Task: estimate the HSE06 result for Y<sub>2</sub>CS [R-3m].
Answer: computed minimum direct band gap 0.75 eV, computed E<sub>g</sub> (with SOC) 0.43 eV, density 4.87 g/cm3 and decomposition energy (negative if stable) -45 meV per atom

Task: estimate the r2SCAN result for intermetallic La<sub>5</sub>ScIn<sub>6</sub> [Immm].
Answer: bulk elastic modulus 53 GPa

Task: estimate the r2SCAN+rVV10 result for an Ag<sub>2</sub>Ga<sub>2</sub>SeS<sub>3</sub>(101) slab [C2].
Answer: surface formation energy 0.60 J/m²

Task: estimate the r2SCAN result for MS2-LiB.
Answer: density 1.29 g/cm3, E<sub>coh</sub> 4.08 eV/atom and N(E<sub>F</sub>) 0.149 per eV per atom

Task: estimate the HSE06 result for Zn<sub>2</sub>NCl [Pna2<sub>1</sub>].
Answer: computed energy gap 3.52 eV
As measured, Zn2NCl (Pna21) has a band gap of 3.21 eV.

Task: estimate the r2SCAN result for Mn<sub>3</sub>As (manganese arsenide) [Cmcm].
Answer: total magnetic moment per atom 0.00 μ_B/atom

Q: What does r2SCAN give for Ba2NiZr3F20 [P1]?
A: The formation enthalpy is -3.64 eV/atom.

Task: estimate the r2SCAN+rVV10 result for Rb3NaPb4 [Cmcm].
Answer: bulk elastic modulus 14 GPa

Task: estimate the r2SCAN result for FePd2Se2 [Ibam].
Answer: density 8.49 g/cm3, decomposition energy (negative if stable) 90 meV per atom, E<sub>coh</sub> 3.84 eV/atom and N(E<sub>F</sub>) 0.47 per eV per atom

Q: What does r2SCAN give for HoAsSe [Pnma] (remark: 4f moments left out)?
A: The total magnetic moment per atom is 0.00 μ_B/atom.

Q: What does r2SCAN give for BaZrF<sub>6</sub> (barium zirconium fluoride) [Cmme]?
A: The formation enthalpy is -4.16 eV/atom.

Task: estimate the HSE06 result for CaGa2S4 [Cccm].
Answer: computed minimum direct band gap 3.93 eV
Measurements on CaGa2S4 (orthorhombic, Fddd) find a band gap of 4.2 eV.

Task: estimate the r2SCAN result for Zr<sub>2</sub>Ti<sub>3</sub>Ge<sub>4</sub> (zirconium titanium germanide) [P2<sub>1</sub>/c].
Answer: shear modulus G 93 GPa and Young's modulus 229 GPa

Q: What does r2SCAN+U give for AlVO3 [R-3]?
A: The surface oxygen vacancy formation energy is 5.52 eV.

Task: estimate the r2SCAN result for an intermetallic VMo(201) slab [Cmmm].
Answer: surface formation energy 3.23 J/m²

Q: What does r2SCAN give for CuFeIrS<sub>4</sub> (copper iron iridium sulfide) [Imma]?
A: The maximum local magnetic moment is 1.98 μ_B, the saturation magnetization is 0.00 T, the abs(P(E<sub>F</sub>)) is 0.00 % and the energetic preference for ferromagnetism over the lowest-lying alternative ordering is -5 meV per magnetic atom.

Q: What does HSE06 give for SrWN<sub>3</sub> (strontium tungsten nitride) [P2<sub>1</sub>/c]?
A: The computed minimum direct band gap is 2.32 eV, the computed E<sub>g</sub> (with SOC) is 2.15 eV, the density is 7.04 g/cm3 and the decomposition energy (negative if stable) is 108 meV per atom.

Task: estimate the the tool for HSE06 with many-body dispersion result for ScIn<sub>2</sub>Se<sub>4</sub> (scandium indium selenide) [R-3m] (scheme: MBD-FI, parts: layers).
Answer: E<sub>exf</sub> (HSE06, no dispersion) 1.0 meV/Å²

Task: estimate the r2SCAN+U result for SmCrTeO<sub>6</sub> [P-31c].
Answer: bulk elastic modulus 158 GPa

Task: estimate the r2SCAN result for a double perovskite Sr<sub>2</sub>ZnUO<sub>6</sub>(10-2) slab.
Answer: surface formation energy 0.90 J/m²

Q: What does r2SCAN give for an intermetallic Mn<sub>4</sub>Fe<sub>2</sub>Ga<sub>3</sub>(11-20) slab [P-3m1]?
A: The surface formation energy is 1.46 J/m².

Task: estimate the r2SCAN result for Ti2P5O16 [P2/c].
Answer: formation enthalpy -2.59 eV/atom

Task: estimate the r2SCAN+rVV10 result for GdAsTe [Pnma].
Answer: density 7.79 g/cm3, decomposition energy (negative if stable) -75 meV per atom and E<sub>coh</sub> 4.67 eV/atom

Task: estimate the the study of a defect (r2SCAN, against HSE06's band edges) result for Mo<sub>Si</sub> in 6H-SiC [P6<sub>3</sub>mc].
Answer: defect formation energy at mid-gap under the most favorable growth conditions 3.61 eV and defect formation energy at mid-gap on the lowest-energy site under the most favorable growth conditions 3.58 eV

Task: estimate the r2SCAN result for SrCu2O3 [Cmmm].
Answer: maximum local magnetic moment 0.51 μ_B, saturation magnetization 0.00 T and energetic preference for ferromagnetism over the lowest-lying alternative ordering -105 meV per magnetic atom

Task: estimate the HSE06 result for Pb<sub>8</sub>Ti<sub>7</sub>SnO<sub>32</sub> (lead titanium tin oxide) [Fmm2].
Answer: formation enthalpy -1.81 eV/atom

Task: estimate the r2SCAN+U result for Li<sub>4</sub>V<sub>5</sub>O<sub>10</sub> (lithium vanadium oxide) [P1].
Answer: volume 9.4 Å³ per atom

Task: estimate the r2SCAN result for Ba<sub>3</sub>Sb<sub>2</sub>O<sub>6</sub> [P-1].
Answer: bulk elastic modulus 45 GPa

Task: estimate the r2SCANh result for ZrZn<sub>8</sub>Ge<sub>3</sub>Si<sub>4</sub>P<sub>16</sub> [I-4].
Answer: volume 19.8 Å³ per atom

Q: What does r2SCAN give for SrRh<sub>2</sub>Si<sub>9</sub> (strontium rhodium silicide) [C2/c]?
A: The density is 4.42 g/cm3 and the E<sub>coh</sub> is 4.92 eV/atom.

Task: estimate the r2SCAN+rVV10 result for NiRhAs6 [C2/m].
Answer: shear modulus G 68 GPa and Young's modulus 171 GPa

Task: estimate the r2SCAN+D4 result for GeNbTe<sub>6</sub> [Pm].
Answer: density 6.69 g/cm3, decomposition energy (negative if stable) 124 meV per atom and N(E<sub>F</sub>) 0.34 per eV per atom